| compound | space group | case | functional | remark | result | experiment |
|---|---|---|---|---|---|---|
| Li2ClBr (110) | P4/mmm, #123 | 10.7-Å-thick slab | TPSS | doubtful: it includes the strain energy of another functional's geometry | surface energy γ 0.08 J/m^2 | - |
| Cu4Co (100) | C2/m, #12 | 3.7-Å-thick slab | MEAM (force field) | - | surface energy γ 1.45 J/m^2 | - |
| BiSbSe2Te | R3m, #160 | 2D form, 3-layer-thick film | PBE+D3(BJ) | - | ionization energy 5.25 eV | - |
| ZrInCN (110) | P4/mmm, #123 | 7.0-Å-thick slab | DFT-PBE | - | density of states N(E) averaged over approximately EF ± 0.2 eV 0.294 states/eV per atom | - |
| zirconium titanate (ZrTiO4) | Pmc21, #26 | - | rigid-ion Morse (force field) | - | volume 19.0 A^3/atom | - |
| Ga2NAs | P3m1 | (11-20) surface, 7.2 Å film | DFT-PBEsol | - | mean nearest-neighbor separation 2.077 Å; extent of the slab's atomic coordinates along the surface normal 6.727 Å; minimum nearest-neighbour distance 1.833 Å | - |
| NbZrTi2O8 | C222, #21 | - | DFT (LDA) | doubtful | formation energy per atom -3.44 eV/atom | - |
| ZrHfN2 | R-3m, #166 | - | DFT-r2SCAN | - | density of states N(E) averaged over approximately EF ± 0.4 eV 0.306 states/eV per atom | - |
| rubidium silicofluoride (Rb2SiF6) | Fm-3m, #225 | (110) surface plane, 6.1-Å-thick slab | optB88-vdW | - | ionization energy 8.06 eV | - |
| GaInS2 | R3m, #160 | 2D form, 1L | PBE0@PBE | - | theoretical lowest direct bandgap 3.675 eV | - |
| hafnium(IV) oxide (HfO2) | Pca21, #29 | (100) surface plane, 5.2-Å-thick slab | DFT-PBEsol | doubtful: the cells may differ in a second way, such as a distortion that only some of them made, so their differences needn't come from the stated change | surface energy γ 1.43 J/m^2 | - |
| TaHfSi4 (100) | Pmma, #51 | 7.2-Å-thick slab | DFT (LDA) | - | surface energy γ 1.64 J/m^2 | - |
| PdCo4 (010) | Immm, #71 | 3.5-Å-thick slab | DFT-PBE | - | work function Φ 4.57 eV | - |
| ReMoW2Se8 | Pmm2, #25 | P substitutional on Se (site 1 of 4), 1 of 16 replaced | vdW-DF | doubtful: it includes the strain energy of another functional's geometry | ΔE_sub 0.64 eV | - |
| Mo2Nb | - | (10-10) surface slab, approx. thickness: 12 Å, orientation: {211} (parent cubic basis) | DFT (LDA) | - | theoretical band-gap energy 0.00 eV | - |
| B2Al3P4As | R3m, #160 | O substitutional on P (site 2 of 4), 1 of 16 replaced | DFT-r2SCAN | - | avg. dopant–NN distance (4 neighbors) 2.264 Å; ΔV_atom/V_atom 0.690 % | - |
| Fe3CdO4 | Fmmm, #69 | - | DFT-PBE | not the ground state | density ρ 5.725 g/cc; mean nearest-neighbor separation 1.962 Å; a-axis length 5.847 Å; lattice parameter b 6.558 Å; c lattice constant 10.41 Å; avg. distance from Fe to its 4 NNs 1.939 Å | - |
| tetradymite-type Sb2SeTe2 | - | 2D form, 2-layer-thick film | DFT-HSE06 | - | electron affinity (EA) 4.32 eV | - |
| Ag2Li | P2/m, #10 | - | PBE+D3 | - | density of states N(E) averaged over approximately EF ± 0.2 eV 0.262 states/eV per atom | - |
| Li2TaSbO6 | R3 | neutral Sb vacancy, 40-atom cell | DFT (LDA) | - | net spin magnetic moment per cell 5 Bohr magnetons; max. atomic spin moment ms 0.756 Bohr magnetons | - |
| SnS2 | Fd-3m | (001) surface, 7.9 Å film | DFT-PBE | - | electron affinity (EA) 5.02 eV | SnS2 (2H polytype, hexagonal layered, P-3m1): electron affinity = 4.16 eV (single crystal, (001) face, 300 K, IPES and XPS secondary electron cut-off) |
| beta-GaSe | P63/mmc | sheet, 1 layer | DFT (LDA) | - | electron affinity (EA) 3.96 eV | GaSe (phase not stated): electron affinity = 3.35 eV |
| TaAsO5 | Pnma, #62 | - | WC | - | theoretical band-gap energy 3.03 eV | - |
| Bi2Sb2SeTe5 | C2/m, #12 | 2D form, 1L | r2SCAN+D3(BJ) | - | theoretical band-gap energy 0.93 eV | - |